{"compound": "GeSi3O8", "space_group": "C2/m", "system": "-1.5% biaxial strain in the (100) plane", "method": "GGA-PBE", "a [angstrom]": 8.699, "length of lattice vector b [angstrom]": 5.417, "lattice parameter c [angstrom]": 4.235, "density [g/cm3]": 4.741, "avg. NN distance rNN [angstrom]": 1.773, "smallest first-neighbour distance of silicon [angstrom]": 1.758}
{"compound": "RuCo3Si8", "space_group": "C2/m", "system": "at a pressure of 4.5 GPa", "method": "GGA-PBEsol", "a [angstrom]": 12.51, "length of lattice vector b [angstrom]": 3.748, "lattice parameter c [angstrom]": 6.599, "density [g/cm3]": 5.449, "avg. NN distance rNN [angstrom]": 2.287, "smallest first-neighbour distance of cobalt [angstrom]": 2.263}
{"compound": "Si2GeSn", "space_group": "P3m1", "method": "GGA-PBE", "a [angstrom]": 4.120, "lattice parameter c [angstrom]": 13.55, "density [g/cm3]": 4.126, "avg. NN distance rNN [angstrom]": 2.457, "smallest first-neighbour distance of silicon [angstrom]": 2.381, "longest Si bond length in the first coordination shell [angstrom]": 2.567}
{"compound": "ScPb2TaO6", "space_group": "Amm2", "system": "(100)-plane biaxial strain: +1.5%", "method": "GGA-PBE", "a [angstrom]": 8.101, "length of lattice vector b [angstrom]": 5.937, "lattice parameter c [angstrom]": 6.039, "density [g/cm3]": 8.419, "avg. NN distance rNN [angstrom]": 2.055, "smallest first-neighbour distance of scandium [angstrom]": 2.042}
{"compound": "CdZn3S3Se", "space_group": "Pm", "system": "+1.5% biaxial strain in the (001) plane", "method": "GGA-PBEsol", "a [angstrom]": 6.533, "length of lattice vector b [angstrom]": 3.962, "lattice parameter c [angstrom]": 6.699, "density [g/cm3]": 4.633, "avg. NN distance rNN [angstrom]": 2.367, "smallest first-neighbour distance of zinc [angstrom]": 2.308}
{"compound": "potassium metaniobate (KNbO3)", "space_group": "P4mm", "system": "-1.5% uniaxial deformation along [110]", "observed": "unstrained KNbO3 (distorted perovskite, Amm2): density 4.62 g/cm³; unstrained KNbO3 (tetragonal, P4mm): a = 3.997, c = 4.063 Å", "method": "r²SCAN", "a [angstrom]": 3.955, "lattice parameter c [angstrom]": 4.136, "density [g/cm3]": 4.622, "avg. NN distance rNN [angstrom]": 2.086, "smallest first-neighbour distance of potassium [angstrom]": 2.773, "longest K bond length in the first coordination shell [angstrom]": 2.951}
{"compound": "RuPtNi2Ge4", "space_group": "Pm", "method": "DFT-LDA", "a [angstrom]": 5.592, "length of lattice vector b [angstrom]": 3.252, "lattice parameter c [angstrom]": 6.119, "density [g/cm3]": 10.51, "avg. NN distance rNN [angstrom]": 2.370, "interaxial angle β in the conventional cell [degrees]": 90.08}
{"compound": "FeVN2Cl2", "space_group": "P-6m2", "method": "rev-vdW-DF2", "a [angstrom]": 3.172, "lattice parameter c [angstrom]": 10.54, "density [g/cm3]": 3.720, "avg. NN distance rNN [angstrom]": 2.045, "smallest first-neighbour distance of iron [angstrom]": 2.415, "longest Fe bond length in the first coordination shell [angstrom]": 2.415}
{"compound": "hexagonal WO3", "space_group": "P6/mmm", "system": "+1% uniaxial strain along [1-100]", "observed": "unstrained WO3 (P21/c): density 7.16 g/cm³ (specific gravity); unstrained WO3 (P6/mmm): a = 7.298, c = 3.899 Å (powder, diffraction)", "method": "GGA-PBEsol", "a [angstrom]": 7.459, "lattice parameter c [angstrom]": 3.807, "density [g/cm3]": 6.335, "avg. NN distance rNN [angstrom]": 1.908, "smallest first-neighbour distance of oxygen [angstrom]": 1.903, "longest O bond length in the first coordination shell [angstrom]": 1.918}
{"compound": "Mn3Ni2Si", "space_group": "Fd-3m", "observed": "a = 10.757 Å (eta (unfilled Ti2Ni type))", "method": "GGA-PBEsol", "a [angstrom]": 10.51, "density [g/cm3]": 7.096, "avg. NN distance rNN [angstrom]": 2.371, "smallest first-neighbour distance of silicon [angstrom]": 2.296, "longest Si bond length in the first coordination shell [angstrom]": 2.296}
{"compound": "Sm2Cr3Ge5", "space_group": "C2/c", "method": "GGA-PBE", "a [angstrom]": 13.95, "length of lattice vector b [angstrom]": 9.990, "lattice parameter c [angstrom]": 5.775, "interaxial angle β in the conventional cell [degrees]": 114.4}
{"compound": "Sn2S3Se", "space_group": "P3m1", "method": "PBE+D3(BJ)", "a [angstrom]": 3.708, "lattice parameter c [angstrom]": 11.78, "density [g/cm3]": 4.882, "avg. NN distance rNN [angstrom]": 2.612, "smallest first-neighbour distance of sulfur [angstrom]": 2.591, "longest S bond length in the first coordination shell [angstrom]": 2.600}
{"compound": "WMoO6", "space_group": "P4mm", "system": "(001)-plane biaxial strain: +2%", "method": "GGA-PBEsol", "a [angstrom]": 5.410, "lattice parameter c [angstrom]": 3.902, "density [g/cm3]": 5.464, "avg. NN distance rNN [angstrom]": 1.838, "smallest first-neighbour distance of oxygen [angstrom]": 1.726, "longest O bond length in the first coordination shell [angstrom]": 1.928}
{"compound": "LuSi2NbO8", "space_group": "I-4m2", "system": "(001)-plane biaxial strain: -1.5%", "method": "GGA-PBEsol", "a [angstrom]": 6.493, "lattice parameter c [angstrom]": 5.982, "density [g/cm3]": 5.952, "avg. NN distance rNN [angstrom]": 1.704, "smallest first-neighbour distance of lutetium [angstrom]": 2.118, "longest Lu bond length in the first coordination shell [angstrom]": 2.325}
{"compound": "HfPtSi2", "space_group": "Pmn2_1", "system": "(100)-plane biaxial strain: -3%", "method": "GGA-PBE", "a [angstrom]": 4.254, "length of lattice vector b [angstrom]": 5.596, "lattice parameter c [angstrom]": 5.134, "density [g/cm3]": 11.68, "avg. NN distance rNN [angstrom]": 2.573, "smallest first-neighbour distance of silicon [angstrom]": 2.532}
{"compound": "Ru2Co2PtAl5", "space_group": "P4mm", "system": "-1.2% uniaxial deformation along [001]", "method": "GGA-PBE", "a [angstrom]": 2.996, "lattice parameter c [angstrom]": 14.46, "density [g/cm3]": 8.318, "avg. NN distance rNN [angstrom]": 2.536, "smallest first-neighbour distance of platinum [angstrom]": 2.635, "longest Pt bond length in the first coordination shell [angstrom]": 3.015}
{"compound": "ZB gallium monoarsenide", "observed": "a = 5.653 Å (cubic), density 5.316 g/cm³ (zincblende, 300 K)", "method": "r²SCAN", "a [angstrom]": 5.667, "density [g/cm3]": 5.280, "avg. NN distance rNN [angstrom]": 2.454, "smallest first-neighbour distance of gallium [angstrom]": 2.454, "longest Ga bond length in the first coordination shell [angstrom]": 2.454}
{"compound": "P-aurous bromide", "observed": "a = 4.296, c = 12.146 Å (diffraction); AuBr (tetragonal): density 8.2 g/cm³ (298 K)", "method": "PBE+D3(BJ)", "a [angstrom]": 4.206, "lattice parameter c [angstrom]": 12.34, "density [g/cm3]": 8.423, "avg. NN distance rNN [angstrom]": 2.485, "smallest first-neighbour distance of gold [angstrom]": 2.485, "longest Au bond length in the first coordination shell [angstrom]": 2.485}
{"compound": "hcp elemental rhodium", "system": "at a pressure of 4.5 GPa", "observed": "Rh (ccp, Fm-3m) at ambient pressure: density 12.41 g/cm³ (293 K)", "method": "r²SCAN", "a [angstrom]": 2.693, "lattice parameter c [angstrom]": 4.335, "density [g/cm3]": 12.55, "avg. NN distance rNN [angstrom]": 2.667}
{"compound": "CdSnO2", "space_group": "P4mm", "method": "PBE+D3(BJ)", "a [angstrom]": 3.968, "density [g/cm3]": 6.415, "avg. NN distance rNN [angstrom]": 2.221}
{"compound": "TaNb3Si3Ge", "space_group": "Pm", "system": "-1.2% uniaxial deformation along [001]", "method": "r²SCAN", "a [angstrom]": 5.060, "length of lattice vector b [angstrom]": 3.405, "lattice parameter c [angstrom]": 7.551, "density [g/cm3]": 7.869, "avg. NN distance rNN [angstrom]": 2.584, "smallest first-neighbour distance of tantalum [angstrom]": 2.592}
{"compound": "germanium(II) selenide (GeSe)", "system": "2D sheet", "method": "GGA-PBE", "a [angstrom]": 3.979, "length of lattice vector b [angstrom]": 4.248, "avg. NN distance rNN [angstrom]": 2.539, "separation of the outermost nuclei along the surface normal [angstrom]": 2.614}
{"compound": "Al8Te4Se3S", "space_group": "P3m1", "system": "(0001)-plane biaxial strain: -3.6%", "method": "r2SCAN+D3(BJ)", "a [angstrom]": 3.750, "lattice parameter c [angstrom]": 34.23, "density [g/cm3]": 3.965, "avg. NN distance rNN [angstrom]": 2.499, "smallest first-neighbour distance of tellurium [angstrom]": 2.588, "longest Te bond length in the first coordination shell [angstrom]": 2.589}
{"compound": "InAlAsSb", "space_group": "Pmm2", "method": "GGA-PBEsol", "a [angstrom]": 4.298, "length of lattice vector b [angstrom]": 4.341, "lattice parameter c [angstrom]": 6.110, "density [g/cm3]": 4.930, "avg. NN distance rNN [angstrom]": 2.584}
{"compound": "NaLiMg2F6", "space_group": "Amm2", "system": "at a pressure of 10 GPa", "method": "r²SCAN", "a [angstrom]": 7.064, "length of lattice vector b [angstrom]": 2.849, "lattice parameter c [angstrom]": 9.145, "density [g/cm3]": 3.474, "avg. NN distance rNN [angstrom]": 1.955, "smallest first-neighbour distance of sodium [angstrom]": 2.165}
{"compound": "Pt3Zn3Sn2", "space_group": "P-6m2", "system": "(0001)-plane biaxial strain: +1.5%", "method": "GGA-PBEsol", "a [angstrom]": 6.150, "lattice parameter c [angstrom]": 4.103, "density [g/cm3]": 12.59, "avg. NN distance rNN [angstrom]": 2.677, "smallest first-neighbour distance of tin [angstrom]": 2.749, "longest Sn bond length in the first coordination shell [angstrom]": 3.081}
{"compound": "ZrPtP2Cl2", "space_group": "Pm", "system": "+0.5% uniaxial deformation along [100]", "method": "PBE+D3(BJ)", "a [angstrom]": 4.473, "length of lattice vector b [angstrom]": 3.919, "lattice parameter c [angstrom]": 7.121, "density [g/cm3]": 5.584, "avg. NN distance rNN [angstrom]": 2.391, "smallest first-neighbour distance of phosphorus [angstrom]": 2.287}
{"compound": "D03-ordered triiron aluminide", "system": "at a pressure of 10 GPa", "observed": "Fe3Al (cF16, Fm-3m) at ambient pressure: a = 5.79 Å; Fe3Al (ordered bcc, Fm-3m) at ambient pressure: density 6.67 g/cm³", "method": "GGA-PBEsol", "a [angstrom]": 5.568, "density [g/cm3]": 7.486, "avg. NN distance rNN [angstrom]": 2.411, "smallest first-neighbour distance of aluminum [angstrom]": 2.411, "longest Al bond length in the first coordination shell [angstrom]": 2.411, "volumetric strain [%]": -4.890}
{"compound": "Au2NiSn", "space_group": "C2/m", "system": "at a pressure of 0.5 GPa", "method": "GGA-PBEsol", "a [angstrom]": 4.581, "length of lattice vector b [angstrom]": 4.588, "lattice parameter c [angstrom]": 6.425, "density [g/cm3]": 14.05, "avg. NN distance rNN [angstrom]": 2.738, "Ni-site bond length averaged over the 8 nearest neighbours [angstrom]": 2.675}
{"compound": "InGaN2", "space_group": "P-4m2", "system": "(001)-plane biaxial strain: -3%", "method": "GGA-PBE", "a [angstrom]": 3.279, "lattice parameter c [angstrom]": 5.000, "density [g/cm3]": 6.567, "avg. NN distance rNN [angstrom]": 2.021, "smallest first-neighbour distance of gallium [angstrom]": 1.977, "longest Ga bond length in the first coordination shell [angstrom]": 1.977}
{"compound": "MgZn2Te3", "space_group": "Imm2", "system": "(001)-plane biaxial strain: +3%", "method": "r²SCAN", "a [angstrom]": 4.525, "length of lattice vector b [angstrom]": 13.62, "lattice parameter c [angstrom]": 6.029, "density [g/cm3]": 4.807, "avg. NN distance rNN [angstrom]": 2.689, "smallest first-neighbour distance of magnesium [angstrom]": 2.788}
{"compound": "BaAg2As2", "space_group": "I4/mmm", "system": "at a pressure of 20 GPa", "method": "GGA-PBEsol", "a [angstrom]": 4.199, "lattice parameter c [angstrom]": 10.60, "density [g/cm3]": 8.935, "avg. NN distance rNN [angstrom]": 2.629, "Ag-site bond length averaged over the 4 nearest neighbours [angstrom]": 2.545}